DFT results

Crystal; Symmetry; Case; experiment; Method; Remark; Result
BaSc6In7Te14; R-3; -; -; r2SCAN+rVV10; -; "shear modulus G 22 GPa; Young's modulus E 55 GPa"
MgCdTe2; I-42d; -; -; a fit to the RPA's screening (on r2SCAN's bands); -; inverse screening length 1.11 Å⁻¹
Li3Ag14HBr18; P31m; -; -; r2SCAN+D4; -; ρ 5.05 g/cc
SnGeSiO6; P42nm; -; -; HSE06; -; net magnetic moment μ 0.0 μ_B/atom
Mg6ZnAlSbTe7; Pmn21; -; -; HSE06; -; calculated VBM–CBM gap 2.4 eV
K2ZnH2Te; Pmmn; -; -; r2SCAN+rVV10; -; ΔH_f -0.6 eV per atom
InNbMoO7; Pca21; -; -; r2SCAN+rVV10; -; ΔH_f -2.3 eV per atom
orthorhombic LaFeO3; -; -; bulk modulus 175 GPa (powder, 110 K, high-pressure neutron diffraction to 6.4 GPa); r²SCAN; -; bulk modulus 175 GPa
Ba3VO5; P4/mmm; -; -; r²SCAN; -; "max. atomic moment 0.75 μ_B; saturation magnetization 0.00 T; magnetic energy difference ΔE = E_other − E_FM (lowest-energy other order) -71 meV per magnetic atom"
InTi2OTe2; P4/mmm; -; -; r²SCAN; -; "shear modulus G 24 GPa; Young's modulus E 61 GPa"
Ti5Ga2; P21/m; (30-1)-oriented surface; -; PBEsol; -; work function Φ 4.1 eV
RbZnSb; P63/mmc; -; -; r2SCAN+rVV10; -; net magnetic moment μ 0.0 μ_B/atom
BiScO3; R3c; interstitial Na; -; r2SCAN, against HSE06's band edges; -; "depth of the donor charge transition level from the CBM 0.90 eV; acceptor energy level E_A measured from the top of the valence band 3.38 eV; depth of the deepest CTL from the closest band edge 0.90 eV"
GaNbSi22O48; C2; -; -; r2SCAN+rVV10; -; mean atomic volume 13 A^3/atom
ScHf5O11(OH); P21/c; -; -; r²SCAN; -; bulk modulus 188 GPa
Pt2Ga; Pnma; -; -; r²SCAN; -; ΔH_f -0.6 eV per atom
Ba2Zr5N8; Cm; -; -; r²SCAN; -; ΔH_f -1.6 eV per atom
Ti2SnO6; P-31m; -; -; r²SCAN; -; bulk modulus 222 GPa
Cu5Mg9BeAl5Te20; I-4; -; -; r2SCAN+rVV10; -; ΔH_f -0.7 eV per atom
FeNi12Ga2Sb; I4/mmm; -; -; r²SCAN; -; "shear modulus G 91 GPa; Young's modulus E 236 GPa"
MgCo8CdB8; P2/c; -; -; r²SCAN; -; net magnetic moment μ 0.0 μ_B/atom
MgCuGe; P4/nmm; (101)-oriented surface; -; r²SCAN; -; work function Φ 3.6 eV
Pd7RhS8; P-4; -; -; r²SCAN; -; net magnetic moment μ 0.0 μ_B/atom
LaMgPd; P-62m; -; -; r2SCAN+rVV10; -; surface energy of the most stable facet and termination 1.02 J m⁻²
CdZn2Sn3N6; I-4; -; -; HSE06; -; "calculated minimum direct energy gap 0.99 eV; calculated fundamental gap including spin–orbit effects 0.98 eV"
Ti10NbV17S48; C2/m; -; -; r²SCAN; -; ΔE vs. competing phases 23 meV per atom
cubic Laves phase HfZn2; -; -; -; r²SCAN; -; "max. atomic moment 0.61 μ_B; saturation magnetization 0.25 T; modulus of the electron spin polarization P(E_F) 5 %; magnetic energy difference ΔE = E_other − E_FM (lowest-energy other order) 39 meV per magnetic atom"
CsRu4Ge3; P4/mmm; -; -; r2SCAN+rVV10; -; "ρ 7.22 g/cc; atomisation energy per atom 4.91 eV per atom; D(E_F) 0.627 per eV per atom"
Pt5Au4; I4/mmm; (301)-oriented surface; -; r²SCAN; -; "r²SCAN ΔE_ads(H) -0.58 eV; r²SCAN ΔE_ads(S) -2.00 eV; r2SCAN-calculated ΔΔE_ads(H − S) 1.42 eV"
YMn11Ge11O33(BO3); P1; -; -; HSE06; the magnetic order is undecided; "max. atomic moment 4.24 μ_B; saturation magnetization 0.08 T; magnetic energy difference ΔE = E_other − E_FM (lowest-energy other order) -18.5 meV per magnetic atom"
LaAsO3; P21/m; -; -; HSE06; -; "calculated minimum direct energy gap 3.97 eV; calculated fundamental gap including spin–orbit effects 3.97 eV; ρ 6.16 g/cc; ΔE vs. competing phases 13 meV per atom"
Mg2In2SeS4; P-3m1; interstitial H; -; r2SCAN+rVV10, against HSE06's band edges; -; "depth of the deepest CTL from the closest band edge 0.31 eV; depth of the donor charge transition level from the CBM 0.31 eV; acceptor energy level E_A measured from the top of the valence band 1.03 eV; formation energy of H_i⁺ at the VBM 0.46 eV"